Simulation summary

When Ni3Co4Pt (Pmm2) (-1% isotropic strain within the (010) plane) is calculated with DFT-r2SCAN, the net magnetization is 1.24 μB per atom.
When Mn2ScCaGe2 (P-3m1) (++− spin pattern) is calculated with WC, the net magnetization is 0.37 μB per atom.
We ran DFT-PBEsol on Pt9MnY2 (I4/mmm) (cell parameters taken from Sc2MnPt9) and found that its net magnetization is 0.34 μB per atom.
We ran TM on D022 Pt3V and found that its net magnetization is 0.18 μB per atom. When Pt3V (I4/mmm) is measured, the saturation moment per atom is 0.025 μB (4.2 K, high-field magnetization to 150 kOe).
We ran PBEsol+SOC on ZnNiRhMn (Pmmm) and found that its net magnetization is 1.04 μB per atom.
We ran PBEsol+SOC on NiPdPt2Co2 (P4mm) ((001) biaxial strain, ε_∥ = +1.5%, ε_⊥ = 0) and found that its net magnetization is 0.91 μB per atom.
When V2Zr2S7Se (Cm) (cell parameters taken from Zr2Sn2S7Se) is calculated with DFT-r2SCAN, the net magnetization is 0.17 μB per atom.
When ZrVS2Se2 (C2/m) is calculated with r2SCAN+rVV10, the net magnetization is 0.17 μB per atom.
We ran DFT-PBEsol on NiLaBaSbO6 (Cm) (pressure: 2 GPa) and found that its net magnetization is 0.20 μB per atom.
We ran DFT-PBEsol on InCo2Y (P63/mmc) and found that its net magnetization is 0.42 μB per atom.
We ran r2SCAN+rVV10 on MnSn2Se3S3 (Cm) and found that its net magnetization is 0.33 μB per atom.
We ran DFT (LDA) on DyCu2Pb (Fm-3m) and found that its net magnetization is 1.26 μB per atom.
We ran PBEsol+SOC on Co3RbO6 (C2/m) (+2% isotropic strain within the (010) plane) and found that its net magnetization is 0.20 μB per atom.
We ran DFT-PBEsol on FeMnGe2 (P4/mmm) (-0.75% isotropic strain within the (100) plane) and found that its net magnetization is 0.17 μB per atom.
We ran rev-vdW-DF2 on MnSe (P-3m1) (-1% isotropic strain within the (0001) plane) and found that its net magnetization is 0.00 μB per atom.
When CoFeNi2 (I-4m2) is calculated with SOGGA, the net magnetization is 1.36 μB per atom.
We ran r2SCAN+rVV10 on Mn2KCl7 (Cmmm) (remark: not the ground state) and found that its net magnetization is 0.80 μB per atom.
We ran rev-vdW-DF2 on VZrHfSe6 (P312) and found that its net magnetization is 0.13 μB per atom.
When PbTi3O (Pm-3m) is calculated with DFT-HSE06, the net magnetization is 0.92 μB per atom.
When ScFeO3 (R-3c) is calculated with DFT-HSE06, the net magnetization is 0.20 μB per atom.
When Co5Ca (P6/mmm) is calculated with SCAN, the net magnetization is 1.46 μB per atom.
When Ba2RuPbS6 (P4/mmm) (at 4 GPa) is calculated with DFT-PBEsol, the net magnetization is 0.30 μB per atom.
We ran DFT-r2SCAN on TiAl2MnO6 (R3) (-1% isotropic strain within the (0001) plane) (remark: not the ground state) and found that its net magnetization is 0.50 μB per atom.
We ran TASK on diaboleite (H4Pb2CuO4Cl2) and found that its net magnetization is 0.08 μB per atom.